Simulation summary

crystal	symmetry	system	experiment	theory	remark	result
Zr3CN2	P-3m1	-	-	RPA@r2SCAN	-	energy of formation -1.60 eV per atom
MgCrCl6	R-3	-	-	DFT (r2SCAN)	without LO-TO splitting	top optical phonon 306 cm⁻¹
BaPbSe2	R-3m	-	-	PET-MAD-S 1.6 (machine-learned potential)	-	lowest optical phonon at the zone centre (negative if imaginary) 39.53 cm⁻¹
Sr2Ca2Zn2P2BiSb	Cm	-	-	DFT-PBEsol	without LO-TO splitting	top optical phonon 278 cm⁻¹
NaLiK2S2	C2	-	-	hybrid DFT (HSE06)	-	computed band gap 3.33 eV
tungsten digermanide (WGe2)	P6_222	constrained to the CrGe2 lattice	-	DFT (r2SCAN)	without LO-TO splitting	top optical phonon 296 cm⁻¹
Y-Pd compound YPd	Cmcm	-	-	hybrid DFT (HSE06)	without LO-TO splitting	top optical phonon 168 cm⁻¹
lanthanum zinc nitride (La3ZnN3)	P4/mmm	-	-	r2SCAN+SOC	-	density of states within about 0.2 eV of the Fermi level 0.380 states/eV per atom
CaCu4P2	R-3m	-0.5% biaxial strain in the (0001) plane	-	r2SCAN+D3(BJ)-ATM	-	volume 14.4 Å³ per atom
fluorite-type barium fluoride	-	biaxially strained by -3% in the (001) plane	unstrained BaF2 (Fm-3m): smallest direct gap = 11.0 eV (far-UV reflectance)	PBE0	-	computed smallest direct gap 9.832 eV
Ti-Mn-Co-Pd compound Ti6Mn4CoPd	I4/mmm	-	-	DFT (r2SCAN)	-	computed band gap 0.00 eV
aluminum nitride (AlN)	F-43m	+1.5% [111] uniaxial strain	unstrained AlN (hexagonal, P63mc): density = 3.26 g/cm³ (theoretical); unstrained AlN (zincblende, F-43m): a = 4.38 Å (metastable polytype)	DFT (r2SCAN)	-	lattice constant a 4.383 Å; density 3.233 g/cm³; mean distance to the nearest neighbour 1.894 Å; shortest distance from Al to its first shell of neighbours 1.894 Å; longest distance from Al to its first shell of neighbours 1.909 Å; mean transverse strain -0.200 %
Mg4HgO5	I4/m	-	-	SevenNet-0 (machine-learned potential)	-	energy of formation -2.15 eV per atom
HfSn2	I4/mcm	-	-	DFT (LDA)	-	computed band gap 0.00 eV
iron rhodium cobalt silicide (FeRhCoSi)	F-43m	-	-	r2SCAN+rVV10	-	density of states within about 0.2 eV of the Fermi level 0.657 states/eV per atom; mean Fermi velocity 3.511 10⁵ m/s; spin polarisation near the Fermi level -52.55 %; largest spin moment on one atom 3.221 μB
scandium nitride (Sc2N)	P6_3mc	-	-	LDA (VWN)	-	density of states within about 0.2 eV of the Fermi level 0.851 states/eV per atom